First-principles data

crystal, symmetry, case, theory, remark, result, measured
Ag₂CuIn, "Pmn2₁, orthorhombic", -, r2SCAN, -, ΔE_f 0.01 eV per atom, -
enargite Cu₃AsS₄, -, -0.75% biaxial strain in the (001) plane, PET-MAD-S 1.6 (machine-learned potential), -, total energy per atom referenced to zero strain 1.065 meV/atom; ⟨σ_∥⟩ (tension positive) -1.268 GPa, -
Na₄BN₂Cl, "P4/mmm, tetragonal", -, PET-OMat-S (machine-learned potential), -, volume per atom 26.2 A^3/atom, -
IrPdNi2Si4, Pm, -, PET-OMat-S (machine-learned potential), -, softest optical mode frequency at q = 0 (negative if unstable) 115.0 cm-1, -
Na₂HgI₄, "I4̄, tetragonal", "+2% biaxial strain in the (001) plane, other dimensions held", r2SCAN, -, conduction-band effective mass 0.58 m₀, -
LiCH₃O₃, "Pna2₁, orthorhombic", -, optB88-vdW, -, conduction-band effective mass 3.08 m₀, -
Tl₄O₃, -, "2D slab, +1% biaxial strain in its plane", PET-MAD-S 1.6 (machine-learned potential), -, "total energy per atom referenced to zero strain 0.616 meV/atom; average in-plane stress σ_2D (+ tensile, − compressive) 0.506 N/m", -
MnCoNiAl, "P4mm, tetragonal", +2.25% shear strain between [110] and [001], r2SCAN, -, net magnetic moment μ 1.24 μB per atom, "unstrained MnCoNiAl (alloy, Pm-3m): saturation moment per atom 1.17 μB (0 K, VSM at 1.5 T)"
HfSnO₄, "P2₁/c, monoclinic", -, r2SCAN, -, volume per atom 12.3 A^3/atom, -
Ruddlesden–Popper K₂NiF₄, -, +3% shear strain between [100] and [001], PBE, -, mean nearest-neighbour distance 2.212 angstrom; shortest Ni–X distance (X in the first shell) 2.024 angstrom; largest Ni–ligand distance in the first coordination shell 2.033 angstrom, -
Ni3N, P6322, -2% biaxial strain in the (0001) plane, PBE, -, strain along the (0001) plane normal 2.331 %, -
NbTi3Si4, Pmmm, -2.4% biaxial strain in the (001) plane, PBEsol, -, largest Si–ligand distance in the first coordination shell 2.887 angstrom; strain along the (001) plane normal 2.450 %, -
In2SeS, Amm2, -, HSE06, -, computed VBM–CBM gap 1.40 eV, -
Hg₃Sb, "Pm3̄m, cubic", -, LDA, without LO-TO splitting, highest phonon wavenumber at q = 0 (without LO–TO splitting) 96 cm-1, -
NbV, "Cmmm, orthorhombic", +1.2% biaxial strain in the (010) plane, MACE-MPA-0 (machine-learned potential), -, softest optical mode frequency at q = 0 (negative if unstable) 158.2 cm-1, -
Sn₄AsF₄Cl, "Cm, monoclinic", +3% biaxial strain in the (010) plane, vdW-DF2, -, total energy per atom referenced to zero strain 4.804 meV/atom; ⟨σ_∥⟩ (tension positive) 0.969 GPa, -